DFT results

* TiWRuNi (P4mm, No. 99): PET-OMat-S (machine-learned potential) min. optical phonon freq. at Γ (imag. as negative) 136.6 cm^-1
* CrCS (Pmn2₁, No. 31), biaxially strained by -0.8% in the (001) plane: DFT (LDA) D(E) averaged from about 0.2 eV below to about 0.2 eV above EF 0.633 states/eV per atom, strain energy per atom 1.351 meV/atom, half-trace of the in-plane stress tensor (compression negative) -2.528 GPa
* fcc Al: DFT-PBEsol C44 39.11 GPa, isotropic Poisson ratio (VRH) 0.315, longitudinal sound velocity vl (polycrystalline) 6.827 km s⁻¹, polycrystalline transverse sound velocity 3.548 km s⁻¹, Debye temperature from elastic wave velocities 467.5 K [expt.: C44 = 28.4 GPa (fcc, single crystal, 298 K), Poisson's ratio = 0.345 (isotropic), longitudinal speed of sound = 6300 m/s, or 6.3 km/s (typical value), transverse speed of sound = 3.13 km/s, Debye temperature = 375 K]
* Na₃Li₃Cl₄I₂ (P2/m, No. 10), biaxially strained by +1.5% in the (100) plane: PBEsol+D3(BJ) computed lowest direct bandgap 2.884 eV
* ordered Si₀.₅Ge₀.₅ (Pmm2, No. 25), biaxially strained by +1.5% in the (001) plane: DFT-PBE cell volume per atom 22 Å³ per atom
* BiSbO4 (I41/a), at 2.5 GPa: DFT-PBE a 5.364 Å, cell length c 11.49 Å, density 7.931 g cm⁻³, average nearest-neighbor distance 2.009 Å, shortest bond length from Bi to its first coordination sphere 2.417 Å, longest center-to-vertex distance in the Bi coordination polyhedron 2.496 Å
* TaNb₃V₂C₃ (Cm, No. 8), sheared by +6.75% between the [001] and [010] axes: DFT-PBE D(E) averaged from about 0.2 eV below to about 0.2 eV above EF 0.424 states/eV per atom
* Ga3AlSb4 (P3m1): GLLB-SC effective mass of electrons 0.04 m_e
* pyrochlore La₂Zr₂O₇, ε_[001] = +3%, uniaxial: RPBE reciprocal of the direction-averaged inverse hole effective mass 0.820 m_e
* ZnSnCSe (I212121), +0.75% uniaxial strain along [010]: PBEsol+U cell volume per atom 19 Å³ per atom
* ZrPt₂Se₆ (P3̄m1, No. 164), biaxially strained by +1.2% in the (0001) plane: GFN1-xTB (tight binding) (remark: doubtful: it relaxed to a cell whose proportions differ from the given one's by over 8%) cell volume per atom 20 Å³ per atom
* CuO (P42/mmc), +3% shear strain between [110] and [001]: DFT-PBEsol (remark: without LO-TO splitting) highest Γ-point phonon frequency 554 cm^-1 [expt.: unstrained CuO (monoclinic (tenorite), C2/c): highest zone-centre phonon = 625 cm⁻¹ (powder, 300 K, Raman spectroscopy)]